Calculated properties

Crystal; Space group; Case; experiment; Functional; Remark; Result
SiP6SeCl2; P2_1/c, No. 14; -; -; r2SCAN+rVV10; -; volume 23.7 Å³/atom
GaInSe3; Cmc2_1, No. 36; bands: hse06, direction: fastest, kelvin: 300, field: 100, length: 50, height: 0.8; -; ensemble Monte Carlo (on r2SCAN's valleys corrected by HSE06, with an input set by hand); with an input chosen by hand; "peak electron drift velocity 1.15 10⁷ cm/s; applied field needed to bring electrons to 90% of their highest drift velocity 27 kV/cm; field E_peak of maximum electron drift velocity 38 kV/cm; drop in electron drift velocity from its peak to its value at twice the peak field 24 %; v_drift (electrons, F = 100 kV/cm) 0.74 10⁷ cm/s; average energy per electron in an electric field of 100 kV/cm 0.535 eV"
(100) SnSc3B surface; Pm-3m, No. 221; -; -; PBEsol; -; surface energy 1.46 J m⁻²
TlGaAl2As4; P-421m; -; -; r2SCAN+rVV10; -; total magnetic moment per atom 0.00 μB/atom
SnAl4K2Te8; C2, No. 5; -; -; r2SCAN; -; "modulus of rigidity (G) 13 GPa; Young's modulus 31 GPa"
cubic antiperovskite Sr3SiO; -; temperature: 300, bands: hse06, doping: 20; -; Boltzmann transport at a constant relaxation time (r2SCAN's bands fitted to HSE06's, with spin-orbit coupling); -; "CRTA Seebeck coefficient α at an n-type carrier density of 10²⁰ cm⁻³ and 300 K -47 μV/K; transport effective mass of electrons for n = 10²⁰ cm⁻³ at room temperature 0.23 m_0; Fermi surface complexity factor at room temperature for an electron concentration of 10²⁰ cm⁻³ 1.8; (S²σ)_max for electron doping (CRTA, τ = 10 fs, T = 300 K) 3.9 μW/(cm K²); n-type PF_max (best axis, 300 K, τ = 10 fs) 3.9 μW/(cm K²); ratio of the maximum n-type power factor along the best axis to the worst-axis power factor at the same carrier concentration and 300 K 1.0"
LiBeSb; P63mc; -; -; QSGW with the vertex; -; "vertex-corrected QSGW band gap 1.55 eV; minimum vertical gap Eg,dir at the vertex-corrected QSGW level 2.00 eV"
Ni4TaHf7; Imma, No. 74; -; -; r2SCAN; -; bulk modulus B 144 GPa
BiPo3Te2; P-3m1, No. 164; -; -; r2SCAN+D4; -; ΔEf -0.04 eV atom⁻¹
In3O3F2; C2/m; gap: G0W0, wavelength: 589, thickness: 500; -; r2SCAN with independent particles and G0W0's gap, at 589 nm; -; "refractive index at 589 nm (for photon energies below the direct gap) 1.78; birefringence at 589 nm (if below the direct band gap) 0.035"
cubic argentous oxide; Pn-3m, No. 224; -; formation enthalpy = -31 kJ/mol (298 K, Kubaschewski thermochemical tables); r2SCAN+U; -; ΔEf -0.20 eV atom⁻¹
Nb3Ga11MgO24; Cm, No. 8; -; -; r2SCAN; -; static relative permittivity 17.3